| Crystal | Space group | observed | Method | R2SCAN gap with the coupling [eV] |
|---|---|---|---|---|
| Rb$_{8}$Bi$_{2}$Se | Immm, no. 71 | - | r²SCAN + spin-orbit coupling | 0.19 |
| K$_{2}$Os(NO)(NO$_{2}$)$_{2}$Cl$_{3}$ | P2$_{1}$/m, no. 11 | - | r²SCAN + spin-orbit coupling | 2.59 |
| HfNb6Cl18 | R-3 | - | r²SCAN + spin-orbit coupling | 1.12 |
| Pb2Br3F | C2/m | - | r²SCAN + spin-orbit coupling | 2.52 |
| Zr$_{2}$Ni$_{2}$AlSb | I-42d, no. 122 | - | r²SCAN + spin-orbit coupling | 0.68 |
| Sr$_{2}$WO$_{5}$ | C2/c, no. 15 | Sr2WO5 (Pna21): band gap = 4.0 eV (powder, UV-vis diffuse reflectance) | r²SCAN + spin-orbit coupling | 2.81 |
| ordered Rb$_{0.5}$Na$_{0.5}$AuSe | Amm2, no. 38 | - | r²SCAN + spin-orbit coupling | 1.79 |
| LiSc(IO$_{3}$)$_{4}$ | P-1, no. 2 | - | r²SCAN + spin-orbit coupling | 3.82 |